Simulation summary

Measurements on CO2 (Pa-3) at ambient pressure find a Poisson's ratio of 0.26 (80 K). SevenNet-0+D3(BJ) (machine-learned potential) predicts that CO2 in P42/mnm (under an applied pressure of 4 GPa) has an elastic constant C44 of 15.93 GPa and a Poisson's ratio (Hill average) of 0.348.